Crystal; Space group; Theory; Result; expt.
Cs2KTiF6; Immm, no. 71; r2SCAN+U; "gap slope with pressure -8.6 meV/GPa; calculated gap slope with log volume 0.34 eV; calculated least direct gap slope with log volume 0.34 eV; log moment slope with log volume 0.02; hydrostatic bulk modulus 39.1 GPa"; -
CdIn2S4; Fd-3m, no. 227; r²SCAN; "gap slope with pressure 83.4 meV/GPa; calculated gap slope with log volume -6.14 eV; calculated least direct gap slope with log volume -6.73 eV; hydrostatic bulk modulus 73.5 GPa"; pressure slope of the gap = 71 meV/GPa (spinel, 298 K, indirect gap, optical absorption), bulk modulus = 78 GPa (powder, high-pressure X-ray diffraction)
C11H10F2O2; P-1, no. 2; r2SCAN+rVV10; "gap slope with pressure -98.8 meV/GPa; calculated gap slope with log volume 1.04 eV; calculated least direct gap slope with log volume 1.23 eV; hydrostatic bulk modulus 10.5 GPa"; -
Mn3B7O13F; R3c, no. 161; r2SCAN+U; "gap slope with pressure -8.7 meV/GPa; calculated gap slope with log volume 1.19 eV; calculated least direct gap slope with log volume 0.95 eV; log moment slope with log volume 0.03; hydrostatic bulk modulus 137 GPa"; -
Ag6Mo2O7ClF3; P3m1, no. 156; r²SCAN; "gap slope with pressure -1.9 meV/GPa; calculated gap slope with log volume 0.13 eV; hydrostatic bulk modulus 69.8 GPa"; -
BaTiSiO5; C2/c, no. 15; r²SCAN; "gap slope with pressure 24.3 meV/GPa; calculated gap slope with log volume -3.38 eV; calculated least direct gap slope with log volume -3.55 eV; hydrostatic bulk modulus 139 GPa"; -
MgMnGa4Se8; C2, no. 5; r2SCAN+rVV10; "gap slope with pressure 74.4 meV/GPa; calculated gap slope with log volume -3.05 eV; calculated least direct gap slope with log volume -3.06 eV; log moment slope with log volume 0.05; hydrostatic bulk modulus 40.9 GPa"; -
RbCuO; I4/mmm, no. 139; r²SCAN; "gap slope with pressure 46.7 meV/GPa; calculated gap slope with log volume -1.44 eV; calculated least direct gap slope with log volume -1.52 eV; hydrostatic bulk modulus 30.8 GPa"; -
C12H28N4O2P2; P-1, no. 2; r2SCAN+rVV10; "gap slope with pressure -97.8 meV/GPa; calculated gap slope with log volume 1.00 eV; calculated least direct gap slope with log volume 0.45 eV; hydrostatic bulk modulus 10.3 GPa"; -
γ′-V2O5; -; r²SCAN; "gap slope with pressure -17.9 meV/GPa; calculated gap slope with log volume 0.36 eV; calculated least direct gap slope with log volume -0.13 eV; hydrostatic bulk modulus 20.2 GPa"; V2O5 (Pmmn): bulk modulus = 50 GPa
Rb3SiF7; P4/mbm, no. 127; r²SCAN; "gap slope with pressure 160 meV/GPa; calculated gap slope with log volume -5.04 eV; calculated least direct gap slope with log volume -5.04 eV; hydrostatic bulk modulus 31.4 GPa"; -
Cd2Sn2AsP3; C2, no. 5; r2SCAN+rVV10; "gap slope with pressure 72.5 meV/GPa; calculated gap slope with log volume -4.71 eV; calculated least direct gap slope with log volume -4.71 eV; hydrostatic bulk modulus 64.9 GPa"; -